Crystal  Symmetry  System  Functional  Remark  Result  observed
Au2TiAl  Fm-3m  on the lattice of Zr2TiAl  r2SCAN  -  density of states within about 0.2 eV of the Fermi level 0.579 states/eV per atom; mean Fermi velocity 4.012 10⁵ m/s  -
monoclinic ordered Ga2Te1.5S0.5Se  Cm  -  WC  -  volume 31.2 Å³/atom  -
orthorhombic ordered Mg0.25Cd0.5Zn0.25Te  Pmm2  -  PBEsol  -  formation energy -0.49 eV/atom  -
Sr2MgAu  Amm2  -  HSE06  -  density of states within about 0.2 eV of the Fermi level 0.614 states/eV per atom; mean Fermi velocity 4.678 10⁵ m/s  -
monoclinic ordered La2Se2.5S0.5  Pm  -  HSE06  without LO-TO splitting  highest zone-center phonon 281 cm-1  -
Ga2TeSe  P-6m2  -2.4% uniaxial strain along [11-20]  rVV10  -  volume 28.2 Å³/atom  -
Cd2BeSSe2  P3m1  -  HSE03  -  electron effective mass 0.16 m_e  -
YCrF6  Fm-3m  -  r2SCAN+rVV10  -  magnetic moment 0.38 μB/atom  -
SrSi2  Pnma  -  PET-OMAD-S (machine-learned potential)  -  shear modulus (Hill average) 22.20 GPa; Young's modulus (Hill average) 55.57 GPa; highest zone-centre vibration of the computed cell 485.7 cm⁻¹; Poisson's ratio (Hill average) 0.252; longitudinal speed of sound in a polycrystal 4.534 km/s; transverse speed of sound in a polycrystal 2.612 km/s  -
MgTaAu2  Pmmm  -  r2SCAN  -  volume 17.3 Å³/atom  -
RuPt3  Pm-3m  -  HSE06  without LO-TO splitting  highest zone-center phonon 196 cm-1  -
Yb2ScInO  P4/mmm  -  HSE06  without LO-TO splitting  highest zone-center phonon 344 cm-1  -
HfAg2Zn  Fm-3m  -  r2SCAN  -  computed band gap 0.00 eV  -
hexagonal-diamond germanium  -  shear strain of +4.5% between the [0001] and [11-20] directions  Tersoff (force field)  without LO-TO splitting  highest zone-center phonon 339 cm-1  unstrained Ge (4-layer polytype, P63/mmc): highest zone-centre phonon = 299 cm⁻¹ (powder, Raman)
tetragonal Sb (antimony)  I4/mmm  -  LDA (VWN)  -  density of states within about 0.2 eV of the Fermi level 0.679 states/eV per atom; mean Fermi velocity 13.63 10⁵ m/s  -
orthorhombic Ag2GeHgSe2Te2  Fmm2  +1.5% uniaxial strain parallel to [100]  r2SCAN+D3(BJ)-ATM  -  computed band gap 0.00 eV  -
orthorhombic ordered Zn0.5Hg0.5S  Pmn2_1  -0.75% (001) biaxial strain  HSE06  without LO-TO splitting  highest zone-center phonon 331 cm-1  -
Cu2HgPbS2Te2  Fmm2  -  PET-MAD-S 1.6 (machine-learned potential)  -  bulk modulus 53 GPa  -
orthorhombic CoB (cobalt monoboride)  Pnma  +1.6% (001) biaxial strain  MACE-MPA-0 (machine-learned potential)  -  volume 7.9 Å³/atom  unstrained CoB (Pnma): volume = 7.86 Å³/atom (diffraction)
monoclinic AgCdCuGeS2Te2  C2  lattice fixed to that of CuAgCdSiS2Te2  HSE06  -  computed smallest direct gap 0.814 eV  -
tetragonal ordered Mg0.5Cd0.25Zn0.25O  P-4m2  -1% uniaxial strain parallel to [001]  PBEsol  -  volume 12.8 Å³/atom  -
tetragonal MnO4Sn2  P4_2/mbc  -  r2SCAN  not the ground state  volume 14.5 Å³/atom  -
tetragonal BaCo2Ge2  I4/mmm  -  LDA+U  -  volume 18.4 Å³/atom  -
In3AsS3  Cm  -  AM05  doubtful: the gap is so narrow that the bands may be inverted  electron effective mass 0.11 m_e  -
tetragonal Ga2HfMg  P4/mmm  -  LDA  -  bulk modulus 103 GPa  -
CaAu4P2  R-3m  -  r2SCAN  -  lowest optical phonon at the zone centre (negative if imaginary) -81.26 cm⁻¹  -
triclinic ordered BaTeSe0.5S0.5  P1  -1.2% (001) biaxial strain  HSE06  -  lattice constant a 5.128 Å; lattice constant b 5.595 Å; lattice constant c 8.893 Å; density 4.866 g/cm³; mean distance to the nearest neighbour 2.786 Å; shortest distance from Ba to its first shell of neighbours 3.279 Å  -
L12 CrNi3  -  -  r2SCAN  -  magnetic moment 0.55 μB/atom  -
orthorhombic BaBrS  Immm  -  optPBE-vdW  without LO-TO splitting  highest zone-center phonon 446 cm-1  -
OsTlCl6  R-3m  -  AM05  -  largest spin moment on one atom 1.766 μB  -
cubic AsAuCaSr  F-43m  -  GW (G0W0 from HSE06)  -  computed smallest direct gap 0.813 eV  -
Mg4Zn4Se3S5  P1  -  PBEsol  -  longitudinal speed of sound in a polycrystal 5.070 km/s; transverse speed of sound in a polycrystal 2.476 km/s; elastic Debye temperature 295.2 K  -